- LaYO3 (space group P3m1), (11-20) surface, 5.7 Å film: MACE-MPA-0 (machine-learned potential) E_surf 1.2 J m⁻²
- HfN3TiZr (space group P3m1, trigonal), tungsten replacing titanium, 1 of 4 replaced: DFT (r2SCAN) substitutional energy 3.7 eV
- auricupride (AuCu3), (111) slab, 8.8 Å thick layer: DFT (PBE) mean nearest-neighbour (NN) spacing 2.628 Å, distance between the top and bottom atomic planes of the slab 6.665 Å, shortest interatomic distance 2.599 Å
- Cu4GeMn2S8Si (space group Pm, monoclinic): DFT (r2SCAN) density ρ 4.003 g/cm3, mean nearest-neighbour (NN) spacing 2.241 Å, a-axis lattice constant 6.185 Å, lattice parameter b 7.533 Å, lattice parameter c 6.422 Å, lattice angle β of the conventional cell 90.04 deg
- zirconium pentatelluride (space group Cmcm, orthorhombic), free-standing 2D crystal, 2L: DFT (r2SCAN) work function 4.4 eV
- zinc-blende HgSe (space group F-43m): LAK atomic volume 32 Å³/atom; vs lab value: volume 27.98 Å³/atom (diffraction)
- Al3C3Zn(11-20) (space group R3m, rhombohedral), 8.4 Å thick layer: vdW-DF electronic DOS in a window of about ±0.2 eV centered on the Fermi energy 0.386 states/eV per atom
- Br2I2InLi (space group P2/m, monoclinic): PBE+D3(BJ) atomic volume 31 Å³/atom
- IrO4W(010) (space group Cmmm, orthorhombic), 10.1 Å thick layer: WC electronic DOS in a window of about ±0.2 eV centered on the Fermi energy 0.417 states/eV per atom
- In2SSe (space group Cm, monoclinic): r2SCAN+D3(BJ) a-axis lattice constant 11.61 Å, lattice parameter b 4.025 Å, lattice parameter c 4.643 Å, density ρ 5.567 g/cm3, mean nearest-neighbour (NN) spacing 2.591 Å, lattice angle β of the conventional cell 110.4 deg
- L10 AuCu(110) (space group P4/mmm, tetragonal), 8.0 Å thick layer: DFT (PBEsol) electronic DOS in a window of about ±0.2 eV centered on the Fermi energy 0.289 states/eV per atom
- L12 Fe3Ni(111) (space group Pm-3m, cubic), 8.3 Å thick layer: DFT (PBE) work function 4.8 eV
- Mo3S7SeV (space group Cm, monoclinic), neutral sulfur monovacancy (site 4 of 7), supercell of 24 atoms: r2SCAN+rVV10 electronic DOS in a window of about ±0.4 eV centered on the Fermi energy 0.310 states/eV per atom
- fluorite-type CoSi2 (space group Fm-3m), Ge substituting for Si, 1 in 16: revPBE (remark: doubtful: it includes the strain energy of another functional's geometry) substitutional energy 0.7 eV
- quaternary Heusler CoFeMnSi: revPBE electronic DOS in a window of about ±0.4 eV centered on the Fermi energy 0.799 states/eV per atom, DOS spin polarization near EF 35.39 %, maximum local spin moment 2.410 Bohr magnetons; vs lab value: ordered moment 2.22 μB (polycrystal, for Mn, 295 K, XMCD sum rules)
- HgZnSe2 (space group P63mc), (10-10) surface, 3.6 Å film: DFT (PBEsol) IP 5.4 eV
- Li2NbO6Ta (space group R3, rhombohedral), titanium replacing niobium, 1 of 4 replaced: DFT (PBE) total magnetic moment per cell 0.983 Bohr magnetons, maximum local spin moment 0.113 Bohr magnetons
- GaIn3O6 (space group R3, rhombohedral): HSE03 calculated largest energy gap near the Fermi level 2.758 eV, calculated energy gap between occupied and unoccupied states 2.758 eV
- gallium monoarsenide (space group R-3m, rhombohedral), neutral gallium on the arsenic site, As-rich case, periodic cell with 28 atoms: DFT-LDA (remark: doubtful: it includes the strain energy of another functional's geometry) formation energy 1.6 eV
- Al2AsP(11-20) (space group P3m1, trigonal), 7.9 Å thick layer: HSE06@PBE electron affinity (EA) 3.6 eV
- AsIMg2(11-20) (space group R3m, rhombohedral), 4.4 Å thick layer: DFT (PBEsol) mean nearest-neighbour (NN) spacing 2.563 Å, distance between the top and bottom atomic planes of the slab 3.037 Å, shortest interatomic distance 2.464 Å
- S4SnTi (space group P-3m1, trigonal): PBE+U calculated largest energy gap near the Fermi level 0.458 eV, calculated energy gap between occupied and unoccupied states 0.458 eV
- MgO6Sn3Zn2 (space group Pm, monoclinic), neutral tin monovacancy (site 3 of 3), 24-site supercell, all Δμ = 0 relative to the elemental phases: vdW-DF-C09 (remark: doubtful: it includes the strain energy of another functional's geometry) formation energy 2.0 eV
- Bi2O2Se (space group I4/mmm), (101) surface, 3.7 Å film: HSE06+D3(BJ) calculated lowest direct band-gap energy E_dir 2.786 eV